Simulation summary

- triclinic Ba3Te4O11 (P-1, triclinic): HSE06 hybrid DFT calculated band gap 4.37 eV
- triclinic AgPbF6 (P-1, triclinic): r2SCAN meta-GGA density 5.81 g/cm³, energy above competing phases 2 meV/atom, cohesive energy 3.15 eV/atom
- orthorhombic Sc3GeSe2 (Immm, orthorhombic), (010) surface: r2SCAN meta-GGA work function 3.32 eV
- monoclinic Cs3InO3 (P2_1/c, monoclinic): r2SCAN meta-GGA density 5.27 g/cm³, energy above competing phases -21 meV/atom, cohesive energy 3.37 eV/atom
- monoclinic C6H14N4 (C2/c, monoclinic): r2SCAN+rVV10 shear modulus 4 GPa, Young's modulus 11 GPa
- Ti3SnC (Pm-3m): r2SCAN meta-GGA calculated band gap 0.00 eV
- trigonal YCrTeO6 (P-31c, trigonal): r2SCAN meta-GGA volume 12.3 Å³ per atom
- monoclinic Sr2SiS4 (P2_1/m, monoclinic): r2SCAN meta-GGA net magnetic moment 0.00 μB per atom
- cubic Sm3Au3Bi4 (I-43d, cubic), (110) surface: r2SCAN meta-GGA surface energy 0.87 J/m²
- Zr5AgSn3 (P63/mcm): r2SCAN meta-GGA formation energy -0.55 eV per atom
- orthorhombic SrH2Cl4 (Fddd, orthorhombic): diffusion Monte Carlo on cohesion (with LDA's fixed nodes, against r2SCAN+rVV10) correction by diffusion Monte Carlo to the cohesive energy -0.13 eV per atom
- Mn7GaN2 (P4/mmm): r2SCAN meta-GGA volume 12.5 Å³ per atom
- GdNi4Si (Cmmm): r2SCAN meta-GGA (remark: the magnetic order is undecided) largest atomic moment 7.02 μB, magnetisation 1.03 T, size of the spin polarisation at Fermi level 4 %, lead of parallel spins over the best other order 1 meV per magnetic atom [experiment: saturation moment per atom = 1.2 μB (powder, 5 K, magnetisation in 50 kOe)]
- orthorhombic Ba3MoN4 (Pbca, orthorhombic): r2SCAN meta-GGA calculated band gap 2.14 eV
- orthorhombic Sr2BN2F (Pnma, orthorhombic): r2SCAN meta-GGA net magnetic moment 0.00 μB per atom
- cubic Cs2CeCl6 (Fm-3m, cubic): r2SCAN meta-GGA net magnetic moment 0.00 μB per atom